{"formula": "CaLaAuCu", "sg": "#38", "xc": "SevenNet-0 (machine-learned potential)", "remark": "without LO-TO splitting", "highest Γ-point phonon frequency [cm⁻¹]": 151}
{"formula": "Au3AgZn4", "sg": "R-3m", "case": "at 5 GPa", "xc": "MACE-MPA-0 (machine-learned potential)", "remark": "without LO-TO splitting", "highest Γ-point phonon frequency [cm⁻¹]": 161}
{"formula": "SrCaZn2Cl8", "sg": "#82", "case": "[001], [110] shear strain component = +3.6%", "xc": "DFT-r2SCAN", "remark": "without LO-TO splitting", "highest Γ-point phonon frequency [cm⁻¹]": 292}
{"formula": "CuY3N2S2", "sg": "#115", "xc": "DFT-r2SCAN", "remark": "without LO-TO splitting", "highest Γ-point phonon frequency [cm⁻¹]": 510}
{"formula": "ScZrRuPt", "sg": "#216", "case": "+2% (001) biaxial strain", "xc": "DFT-PBEsol", "remark": "without LO-TO splitting", "highest Γ-point phonon frequency [cm⁻¹]": 269}
{"formula": "full-Heusler MnCo2Sb", "xc": "DFT-r2SCAN", "remark": "without LO-TO splitting", "highest Γ-point phonon frequency [cm⁻¹]": 240}
{"formula": "CaPd2Sn", "sg": "R-3m", "xc": "BEEF-vdW", "remark": "without LO-TO splitting", "highest Γ-point phonon frequency [cm⁻¹]": 212}
{"formula": "CdZn5S4Se2", "sg": "P3m1", "case": "+2.25% shear strain between [11-20] and [1-100]", "xc": "PET-MAD-S 1.6 (machine-learned potential)", "remark": "without LO-TO splitting", "highest Γ-point phonon frequency [cm⁻¹]": 334}
{"formula": "CsBiS2", "sg": "#166", "xc": "vdW-DF2", "remark": "without LO-TO splitting", "highest Γ-point phonon frequency [cm⁻¹]": 230}
{"formula": "Hg5SSeTe3", "sg": "#160", "case": "ε_[0001] = -1%, uniaxial", "xc": "SOGGA", "remark": "without LO-TO splitting", "highest Γ-point phonon frequency [cm⁻¹]": 246}
{"formula": "HfTa2CN2", "sg": "#107", "xc": "DFT-PBEsol", "remark": "without LO-TO splitting", "highest Γ-point phonon frequency [cm⁻¹]": 693}
{"formula": "Ru2NiAl3", "sg": "#123", "xc": "DFT-HSE06", "remark": "without LO-TO splitting", "highest Γ-point phonon frequency [cm⁻¹]": 379}
{"formula": "ordered Rb0.5Li0.5Br", "sg": "#71", "xc": "DFT-PBEsol", "remark": "without LO-TO splitting", "highest Γ-point phonon frequency [cm⁻¹]": 371}
{"formula": "PtF2Br2", "sg": "#65", "xc": "rVV10", "remark": "without LO-TO splitting", "highest Γ-point phonon frequency [cm⁻¹]": 508}
{"formula": "Ti6GaSi", "sg": "#200", "xc": "DFT-PBEsol", "remark": "without LO-TO splitting", "highest Γ-point phonon frequency [cm⁻¹]": 325}
{"formula": "zirconium(IV) chloride", "sg": "#121", "case": "at 2 GPa", "xc": "HSE06+D3", "remark": "without LO-TO splitting", "highest Γ-point phonon frequency [cm⁻¹]": 416}
{"formula": "Sc2GaN3", "sg": "#12", "xc": "DFT-r2SCAN", "remark": "without LO-TO splitting", "highest Γ-point phonon frequency [cm⁻¹]": 706}
{"formula": "LaPtSbO6", "sg": "#149", "xc": "DFT-r2SCAN", "remark": "without LO-TO splitting", "highest Γ-point phonon frequency [cm⁻¹]": 678}
{"formula": "Ba2Ag2S2Se", "sg": "#12", "case": "+1.5% (001) biaxial strain", "xc": "DFT-r2SCAN", "remark": "without LO-TO splitting", "highest Γ-point phonon frequency [cm⁻¹]": 213}
{"formula": "3R-silver aluminum oxide", "case": "at 3 GPa", "xc": "DFT-PBEsol", "remark": "without LO-TO splitting", "highest Γ-point phonon frequency [cm⁻¹]": 710, "experiment": "AgAlO2 (3-layer polytype, R-3m) at ambient pressure: highest zone-centre phonon = 711 cm⁻¹ (powder, Raman)"}
{"formula": "AgAuCuSbTe4", "sg": "P222", "xc": "DFT-PBEsol", "remark": "without LO-TO splitting", "highest Γ-point phonon frequency [cm⁻¹]": 157}
{"formula": "rock-salt cadmium sulphide", "sg": "#225", "case": "uniaxially strained by +4.5% along [001], zero transverse strain", "xc": "PET-OMAD-S (machine-learned potential)", "remark": "without LO-TO splitting", "highest Γ-point phonon frequency [cm⁻¹]": 149, "experiment": "CdS (F-43m): highest zone-centre phonon = 246 cm⁻¹ (film, 4.1 nm, 100 K, in situ resonant Raman)"}
{"formula": "VZn3Ga3", "sg": "#166", "xc": "DFT-PBEsol", "remark": "without LO-TO splitting", "highest Γ-point phonon frequency [cm⁻¹]": 291}
{"formula": "Hg2Zn4S5Se", "sg": "#160", "xc": "PET-OMat-S (machine-learned potential)", "remark": "without LO-TO splitting", "highest Γ-point phonon frequency [cm⁻¹]": 318}